Computed values

Experimentally, C6H4ClNO2 (P1) at ambient pressure has a volume of 11.08 Å³/atom (90 K, diffraction). Calculations on C6H4ClNO2 (P1) (at 2 GPa) with PET-OMat-S+D3(BJ) (machine-learned potential) yield a volume of 9.8 Å³ per atom.
Calculations on PbCd4Se5 (I-4) with r²SCAN-L yield a theoretical band gap of 1.60 eV.
With DFT (PBEsol), we obtain for Nb₂Co₈NiGa (P3m1) a density of states within about 0.4 eV of the Fermi level of 1.365 states/eV per atom, a spin polarisation near the Fermi level of -13.70 % and a largest spin moment on one atom of 1.236 μB.
Calculations on SrBiFeNbO₆ (R3) (-2.25% (0001) biaxial strain) with r2SCAN meta-GGA yield a volume of 12.8 Å³ per atom.
Calculations on Al₂PbZrO₆ (R3) (R3 atomic arrangement with 23% mixed pairs) with DFT (PBEsol) yield a theoretical band gap of 2.79 eV.
Calculations on Cs₃Na₆SbAs₂O₁₂ (I222) (shear strain of +4.5% between the [010] and [001] directions) with HSE06 hybrid DFT yield a theoretical smallest direct gap of 4.635 eV.
Calculations on V₃NbRu₂ (P4/mmm) with SevenNet-l3i5 (machine-learned potential) (remark: without LO-TO splitting) yield a highest zone-center phonon frequency of 290 cm⁻¹.
Calculations on CsLiHgF₆ (P3̄1m) with r2SCAN meta-GGA yield a formation energy of -1.79 eV per atom.
Calculations on CsTlCu₂Br₄ (I222) with DFT (PBEsol) yield a formation energy of -0.85 eV per atom.
With r²SCAN+rVV10, we obtain for Pb₂Sn₆Se₇S (Cm) (+1% (010) biaxial strain) a mean electron effective mass of 0.20 electron masses.
Calculations on Hf₂RuGe (P2₁/m) with r2SCAN meta-GGA yield a mean distance from the Ru site to its 9 nearest neighbours of 2.755 Å.
With HSE06+D3(BJ), we obtain for C₁₄H₁₄N₄O₄ (P1̄) (+1.5% (001) biaxial strain) a theoretical smallest direct gap of 3.149 eV.
With vdW-DF2, we obtain for LaV₂Si₂C (P4/mmm) a formation energy of -0.48 eV per atom.
Calculations on Cd₂SnHg₃Te₆ (Cm) (under 2 GPa pressure) with r2SCAN meta-GGA yield a density of states within about 0.4 eV of the Fermi level of 0.299 states/eV per atom.
As measured, LaCrO3 (perovskite, Pnma) has an ordered moment of 2.8 μB (for Cr). With DFT (PBEsol), we obtain for LaCrO₃ (lanthanum chromite) (Imma) a shear modulus (Hill average) of 52.34 GPa, a Young's modulus (Hill average) of 143.9 GPa, a largest spin moment on one atom of 2.268 μB, a Poisson's ratio (Hill average) of 0.375 and a longitudinal speed of sound in a polycrystal of 6.125 km/s.
Calculations on Sc₂CoAs (Amm2) with MACE-MPA-0 (machine-learned potential) yield a bulk modulus of 99 GPa.